Computed values

Q: What does r²SCAN give for Ti₄GeC₃ (P6₃/mmc, no. 194)?
A: The hyperbolic window width ΔE is 0.00 eV, the chroma in the L*a*b* color space is 5, the L* is 77, the colour coordinate a* is 2, the b* is 5 and the plasma energy (minimum over polarisation directions) is 3.62 eV.

Q: What does DD-r2SCANH with spin-orbit coupling give for SnNb₂O₆ (tin niobium oxide) (C2/c, no. 15)?
A: The calculated energy gap is 2.83 eV.
Experiment gives it a band gap of 2.4 eV.